When tantalum in Im-3m is calculated with r2SCAN meta-GGA (remark: doubtful), the λ is 1.023. When it is measured, the electron–phonon coupling constant is 0.69 (empirical, from tunnelling, Tc and specific heat).
When CsCl-type OsTi (on the lattice of TiMo) is calculated with r2SCAN meta-GGA, the λ is 0.080 and the electron mean free path λ (300 K) is 53.11 nm.
When In in I4/mmm (-1.2% uniaxial strain along [100]) is calculated with DFT (PBEsol), the λ is 0.929 and the electron mean free path λ (300 K) is 9.440 nm. As measured, unstrained In (I4/mmm) has an electron–phonon coupling constant of 0.8 (recommended thermodynamic lambda).
We ran DFT (PBEsol) on AuCd-type PtMo and found that its λ is 0.518 and its electron mean free path λ (300 K) is 5.427 nm.
We ran DFT (PBEsol) on hcp hafnium (+3% shear strain between [0001] and [11-20]) and found that its λ is 0.436 and its electron mean free path λ (300 K) is 4.700 nm. Experiment gives unstrained Hf (P63/mmc) an electron–phonon coupling constant of 0.34 (by McMillan's formula).
We ran DFT (PBEsol) on titanium nitride in Fm-3m (on the lattice of TiC) and found that its λ is 0.813 and its electron mean free path λ (300 K) is 3.167 nm.
We ran DFT (PBEsol) on CsCl-type CdSc and found that its λ is 0.254 and its electron mean free path λ (300 K) is 5.403 nm.
We ran DFT (PBEsol) on cubic Laves phase lanthanum dialuminide and found that its λ is 0.639 and its electron mean free path λ (300 K) is 4.071 nm.
When osmium monosilicide in Pm-3m is calculated with DFT (PBEsol) (remark: doubtful), the λ is 0.156 and the electron mean free path λ (300 K) is 42.94 nm.
We ran DFT (PBEsol) on B1 hafnium nitride (remark: doubtful) and found that its λ is 0.721.
We ran DFT (PBEsol) on CsCl-type rhodium aluminide (at 4.5 GPa) and found that its λ is 0.112 and its electron mean free path λ (300 K) is 59.88 nm.
We ran r2SCAN meta-GGA on rocksalt tin arsenide in Fm-3m (at 4.5 GPa) and found that its λ is 0.424 and its electron mean free path λ (300 K) is 14.29 nm. Measurements on SnAs (Fm-3m) at ambient pressure find an electron–phonon coupling constant of 0.62 (by McMillan's formula, from transport and heat capacity measurements).
We ran DFT (PBEsol) on PdAu3 in Pm-3m (on the lattice of Au3Cu) and found that its λ is 0.097 and its electron mean free path λ (300 K) is 49.36 nm.
When body-centered cubic molybdenum (at 5 GPa) is calculated with r2SCAN meta-GGA, the λ is 0.413 and the electron mean free path λ (300 K) is 13.76 nm. When Mo (Im-3m) at ambient pressure is measured, the electron–phonon coupling constant is 0.41 (by McMillan's formula, inverted McMillan formula from Tc and the Debye temperature).
We ran r2SCAN meta-GGA on V2Ta Laves phase in Fd-3m (remark: doubtful) and found that its λ is 1.172 and its electron mean free path λ (300 K) is 1.418 nm.
When L12 trinickel silicide (at 6 GPa) is calculated with r2SCAN meta-GGA (remark: doubtful), the λ is 0.119 and the electron mean free path λ (300 K) is 9.718 nm.